With GGA-PBEsol, we obtain for the C_N defect (site 1 of 8) in trigonal Mo3TiN4 (P3m1) (12.5% C substitution) a mean density of states in a window of roughly ±0.4 eV centred on E_F of 0.393 states/eV per atom. Calculations on Be6Cd2Zn4Te11Br (Cm) (middle pair) with r2SCAN0 yield a calculated highest occupied to lowest unoccupied eigenvalue gap of 2.413 eV. With PET-OMat-S (machine-learned potential), we obtain for the Pb_Sn defect in tetragonal SnPd2Sc2 (P4/mbm) (1 out of 6) a ΔE_sub of 0.54 eV. With r2SCAN+rVV10, we obtain for a (010) slab of orthorhombic Cu2NiSc3 (Cmmm) (thickness t = 13.4 Å) a surface energy of 1.58 J/m^2. Calculations on the (110) surface of VCrMnGe (F-43m) (4.1 Å film) with PBEsol+DMFT yield a largest paramagnetic-state d-shell local moment at long times of 2.280 μB and a max. d-shell μ_inst of 2.978 μB. With TM, we obtain for orthorhombic OsOBr2 (Immm) a mean density of states in a window of roughly ±0.4 eV centred on E_F of 0.273 states/eV per atom. Calculations on Zr substituting for Hf in Hf2Ta3Nb3C8 (C2/m) (1 in 4) with r²SCAN yield a mean density of states in a window of roughly ±0.4 eV centred on E_F of 0.302 states/eV per atom. With PBE0, we obtain for rhombohedral ordered Sn0.0625Ge0.875Si0.0625 (R3m) a calculated widest gap in the density of states around E_F of 0.776 eV and a calculated highest occupied to lowest unoccupied eigenvalue gap of 0.776 eV. With r²SCAN, we obtain for monoclinic Cu7GaPt8 (C2/m) (near configuration) a minimum Ga–Ga separation of 3.013 Å. Calculations on the Zn_Si defect in tetragonal Ni2ZrSi2 (I4/mmm) (1 out of 10) with HSE03 yield a mean density of states in a window of roughly ±0.4 eV centred on E_F of 0.466 states/eV per atom. With GGA-PBEsol, we obtain for P substituting for O (next to 2 Ru) in Ba2TiRuO6 (P4/mmm) (1 in 18) a ΔE_sub of 4.42 eV. With vdW-DF, we obtain for the neutral V_Ag defect (site 2 of 5) in orthorhombic Sn2CuAg5 (Fmm2) (32 atoms per supercell) a mean density of states in a window of roughly ±0.4 eV centred on E_F of 0.285 states/eV per atom. With r²SCAN, we obtain for rhombohedral TaHfC2 (R-3m) a cell length a of 3.208 Å and a unit cell dimension c of 15.78 Å. With HSE, we obtain for the Sb_S defect (next to 4 Zn) in monoclinic ordered Cd0.4Zn0.6S (Cm) (1 out of 15) a calculated highest occupied to lowest unoccupied eigenvalue gap of 0.000 eV. Calculations on rhombohedral Ba9K9Sb8Te (R3m) (near configuration) with HSE (remark: doubtful: the k-mesh, or the interpolation on it, may be too coarse) yield a calculated widest gap in the density of states around E_F of 1.007 eV. With GGA-PBEsol, we obtain for rhombohedral Al2Cu5 (R-3m) an elastic modulus C33 of 267.3 GPa, an elastic modulus C44 of 53.95 GPa, a Poisson's ratio from the Hill-averaged bulk and shear moduli of 0.326, a longitudinal sound velocity v_l (polycrystalline) of 5.444 km s⁻¹, a polycrystalline transverse sound velocity of 2.767 km s⁻¹ and a θ_D from elastic constants of 398.9 K. With DFT-LDA, we obtain for the Se_Cl defect in tetragonal ZnAg2Cl4 (I-4) (12.5% Se substitution) (remark: doubtful: the cells may differ in a second way, such as a distortion that only some of them made, so their differences needn't come from the stated change) a highest spin moment of any atom of 0.646 μB. With PBEsol+D3(BJ), we obtain for the Te_Ag defect in trigonal AlAgS2 (P3m1) (1 out of 9) a calculated widest gap in the density of states around E_F of 1.156 eV and a calculated highest occupied to lowest unoccupied eigenvalue gap of 0.000 eV. In experiments on undoped AlAgS2 (I-42d), the band gap is 3.13 eV (single crystal, room-temperature gap). Calculations on a (010) slab of Mo2WNb3 (approximately 8 Å in thickness, {100}-oriented in the parent tetragonal frame, tantalum in place of the outermost molybdenum) with HSE yield a calculated band-gap energy of 0.00 eV. With GGA-PBEsol, we obtain for Ca6Cu2PdAu3 (Cmmm) a mean density of states in a window of roughly ±0.4 eV centred on E_F of 0.569 states/eV per atom, a VRH shear modulus G of 23.78 GPa, a VRH-averaged elastic modulus E of 62.03 GPa, a largest normal-mode wavenumber at the simulation cell's Brillouin-zone center of 214.8 cm^-1, a formation energy referenced to the P4/mmm phases of Ca2PdAu and Ca2CuAu of -2.432 meV atom⁻¹ and a Poisson's ratio from the Hill-averaged bulk and shear moduli of 0.304. Calculations on the neutral V_Te defect (site 3 of 5) in monoclinic Sn3Pb4Se2Te5 (Cm) (42 atoms per supercell) with PBEsol0 (remark: doubtful) yield a calculated widest gap in the density of states around E_F of 0.618 eV. Calculations on a (11-20) slab of rhombohedral RuLiO3 (R-3c) (thickness t = 7.6 Å) with GGA-PBEsol yield a work function φ of 5.63 eV. Calculations on the Hf_Sc defect (next to 6 Cl) in rhombohedral Sc7BCl12 (R-3) (1 out of 14) with r²SCAN yield a cell length a of 13.11 Å, a unit cell dimension c of 8.777 Å, an average distance from the dopant site to its 6 nearest neighbors of 2.552 Å and a relative change in volume per atom of -0.772 %. With rev-vdW-DF2, we obtain for a (110) slab of MoV2Ti (thickness ~9 Å, Ta replacing the outermost Ti atoms) a mean density of states in a window of roughly ±0.2 eV centred on E_F of 1.344 states/eV per atom. Calculations on a (100) slab of orthorhombic Sn2Ge3C (Imm2) (thickness t = 7.8 Å) with HISS yield a calculated minimum direct energy gap of 0.797 eV. Calculations on orthorhombic GaAlIn4As2Sb4 (C222) with PET-OMAD-S (machine-learned potential) yield a VRH shear modulus G of 21.91 GPa, a VRH-averaged elastic modulus E of 58.33 GPa, a largest normal-mode wavenumber at the simulation cell's Brillouin-zone center of 250.3 cm^-1, a Poisson's ratio from the Hill-averaged bulk and shear moduli of 0.331, a longitudinal sound velocity v_l (polycrystalline) of 3.546 km s⁻¹ and a polycrystalline transverse sound velocity of 1.781 km s⁻¹. Calculations on SrCa2ZnN (Pmmm) with r2SCAN+D3(BJ) yield a mean density of states in a window of roughly ±0.4 eV centred on E_F of 0.648 states/eV per atom. With HSE12+SOC, we obtain for a (110) slab of tetragonal NbTi2CN2 (I4mm) (thickness t = 8.6 Å) a calculated band-gap energy of 0.00 eV. Calculations on a (010) slab of orthorhombic AlCo3Mn2 (Cmmm) (thickness t = 5.9 Å) with r²SCAN (remark: doubtful) yield a surface energy of 2.69 J/m^2. With N12, we obtain for tetragonal Au2CoSc3 (P4/mmm) (remark: doubtful: it includes the strain energy of another functional's geometry) an E_form of -0.56 eV per atom. Calculations on a (110) slab of thortveitite-type Ca2As2O7 (C2/m) (thickness t = 16.6 Å) with r2SCAN-L (remark: doubtful: the cells may differ in a second way, such as a distortion that only some of them made, so their differences needn't come from the stated change) yield a conduction band minimum below the vacuum level of 2.50 eV. Calculations on the neutral Zn_Bi defect in cubic BiZnTi6 (Pm-3) (32-atom host supercell, chemical potentials taken from the elemental phases) with r²SCAN yield a defect formation energy of -0.04 eV.